At the SevenNet-l3i5 (machine-learned potential) level, the Si_Ti defect in γ-TiAl [P4/mmm, tetragonal] (substitution level 1/16) shows an energy of substitution of 0.12 eV.

According to DFT (PBEsol), Cd4Mg3ZnS2Te6 [Cm] has an orientationally averaged effective hole mass (harmonic average) of 0.294 m0 and a mixing enthalpy with respect to P3m1 Cd2Zn2STe3 and P3m1 Cd2Mg2STe3 of -20.61 meV atom⁻¹.

At the TM level, Se substituting for Te in CsRbTe [P4/nmm] (1 in 8) (remark: doubtful: it includes the strain energy of another functional's geometry) shows an energy of substitution of -0.15 eV.

According to DD-RSH-CAM, Sc substituting for Se in beta-InSe [P63/mmc] (1 in 16) (remark: doubtful: the moment doesn't fit the electron count, so bands are partly filled on this k-mesh) has a total magnetization of the cell of 1.5 μ_B and a max. atomic spin moment m_s of 0.612 μ_B.

At the PET-OMat-S+D3(BJ) (machine-learned potential) level, the V_Zn[0] defect (next to 4 S) in ordered Cd0.25Zn0.75S0.5Se0.5 [R3m, rhombohedral] (32-site supercell, all Δμ = 0 relative to the elemental phases) shows a ΔE_f of 3.78 eV.

According to r2SCAN meta-GGA, the V_Bi[0] defect in La3Sn4Bi [I4/mcm, tetragonal] (32-atom host supercell) has a DOS within ~0.4 eV of E_F of 0.559 states/eV per atom.

At the r2SCAN meta-GGA level, the (100) face of CoPdNi [C2/m, monoclinic] (film thickness 10.6 Å) shows a magnetization M of 1.03 μB/atom.

According to HSE06 hybrid DFT, the (110) surface of PtAu3 [P4/mmm] (8.1 Å film) has a DOS within ~0.2 eV of E_F of 0.246 states/eV per atom.

According to r2SCAN meta-GGA, ordered FeCo2Si0.5Ge1.5 [Pmm2, orthorhombic] (remark: doubtful: it includes the strain energy of another functional's geometry) has a mixing enthalpy with respect to Pmma FeCo2Ge2 and Pmma FeCo2Si2 of 3.172 meV atom⁻¹.

According to PET-OMAD-S+D3(BJ) (machine-learned potential), NbSe2Br2 [C2/m] (remark: doubtful: it relaxed to a cell whose proportions differ from the given one's by over 8%) has a ΔH_f of -0.90 eV atom⁻¹.

At the HSE06 hybrid DFT level, the V_Nb[0] defect in Nb2Pd9Sb [P4/mmm, tetragonal] (24-site supercell, all Δμ = 0 relative to the elemental phases) (remark: doubtful: it includes the strain energy of another functional's geometry) shows a ΔE_f of 1.54 eV.

According to DFT (PBEsol), Mg8O2AsS5 [Cc, monoclinic] (middle one of the dopant pairs) has a total magnetization of the cell of 2 μ_B, a max. atomic spin moment m_s of 0.435 μ_B and a pair binding energy (negative = bound) of -0.133 eV.

According to DFT (PBEsol), the (100) face of Ir3Cu4Al3 [P2/m, monoclinic] (film thickness 16.9 Å) has a workfunction of 4.70 eV.

According to PET-MAD-S 1.6 (machine-learned potential), La2AsSe [P4/mmm, tetragonal] has a shear modulus (VRH average) of 37.92 GPa, an isotropic Young's modulus in the Voigt–Reuss–Hill (VRH) scheme of 95.44 GPa, an elastic stiffness constant C11 of 111.7 GPa, an elastic stiffness constant C12 of 64.34 GPa, an elastic stiffness constant C13 of 18.56 GPa and an elastic stiffness constant C33 of 166.4 GPa.

According to HSE06 hybrid DFT, CrGa2AlO6 [R3, rhombohedral] has a calculated width of the largest electronic gap close to E_F of 4.977 eV, a calculated energy gap between occupied and unoccupied states of 4.977 eV and a max. atomic spin moment m_s of 2.870 μ_B.

According to DFT (PBEsol), the Fe_Zn[0] defect in FeNi9Zn2 [P4/mmm, tetragonal] (48-site supercell, all Δμ = 0 relative to the elemental phases) has a ΔE_f of 0.02 eV.

At the DFT-LDA level, Mg2NiAg [Fm-3m, cubic] shows an atomic volume of 15.2 Å3/atom.

According to HSE06 hybrid DFT, the (001) face of SrPtGe [P213, cubic] (film thickness 6.6 Å) (remark: doubtful: it includes the strain energy of another functional's geometry) has a surface energy σ of 1.02 J m-2.

At the r2SCAN meta-GGA level, the Ge_Ta defect in wolframite InTaO4 [P2/c, monoclinic] (substitution level 1/4) shows a calculated width of the largest electronic gap close to E_F of 3.608 eV and a calculated energy gap between occupied and unoccupied states of 0.048 eV.

According to DFT (PBEsol), MgNi5P2 [Immm, orthorhombic] has a DOS within ~0.2 eV of E_F of 0.589 states/eV per atom, a shear modulus (VRH average) of 66.23 GPa, an isotropic Young's modulus in the Voigt–Reuss–Hill (VRH) scheme of 175.2 GPa, a Poisson's ratio from the Hill-averaged bulk and shear moduli of 0.323, a longitudinal sound velocity v_l (polycrystalline) of 6.207 km/s and a transverse elastic wave velocity in the polycrystal of 3.175 km/s.

At the DFT-LDA level, the Cu_i[0] defect in Ca2Pt7CuP3 [I-4m2, tetragonal] (26-site supercell, all Δμ = 0 relative to the elemental phases) (remark: doubtful: it includes the strain energy of another functional's geometry) shows a ΔE_f of 0.10 eV.

According to PET-OMat-S (machine-learned potential), Hf2ZrN2 [R3m, rhombohedral] has an atomic volume of 14.3 Å3/atom.

At the optB86b-vdW level, AuCu4In [F-43m, cubic] shows a DOS within ~0.4 eV of E_F of 0.332 states/eV per atom.

In experiments on LiNb3O8 (P21/c), the volume is 11.40 Å³/atom (diffraction). According to r2SCAN meta-GGA, LiNb3O8 [P21/c] has an atomic volume of 11.5 Å3/atom.

At the HSE06 hybrid DFT level, Pt substituting for Au (5-fold site) in La2PdAu3Ge4 [P4mm] (1 in 12) shows a DOS within ~0.4 eV of E_F of 0.319 states/eV per atom.

According to SOGGA, the S_Pb[0] defect in PbCdSnS3 [P3m1, trigonal] (24-site supercell, all Δμ = 0 relative to the elemental phases) has a ΔE_f of 1.62 eV.

At the HSE06 hybrid DFT level, the As_Se defect in ordered ZnS0.5Se0.25Te0.25 [I-4, tetragonal] (substitution level 1/5) shows a lattice parameter along the a axis of 5.700 angstrom, a unit-cell edge length c of 11.23 angstrom, a ⟨d⟩ from the doped site to its 4 NNs of 2.478 angstrom and a ΔV_atom/V_atom of 0.015 %.

At the DFT (PBEsol) level, Y6BiP2Te3 [P-1] shows a DOS within ~0.4 eV of E_F of 0.328 states/eV per atom.

According to DD-RSH-CAM, the Sn_Ge defect (site 4 of 5) in Ge5Si7 [Pmm2, orthorhombic] (20% Sn-doped) has a calculated width of the largest electronic gap close to E_F of 0.662 eV and a calculated energy gap between occupied and unoccupied states of 0.662 eV.

According to HISS, CrB-type ScSi has a DOS within ~0.4 eV of E_F of 0.368 states/eV per atom.

In the lab, undoped SiC (15R, R3m) shows a band gap of 3.0 eV (indirect). At the RS-DDH level, the Re_Si defect (site 4 of 5) in 15R-SiC (substitution level 1/35) shows a calculated width of the largest electronic gap close to E_F of 1.017 eV, a calculated energy gap between occupied and unoccupied states of 0.000 eV, a total magnetization of the cell of 1 μ_B and a max. atomic spin moment m_s of 0.864 μ_B.

At the r2SCAN+rVV10 level, Ba2MnO4 [I4/mmm, tetragonal] (remark: not the ground state) shows a calculated energy band gap of 0.00 eV.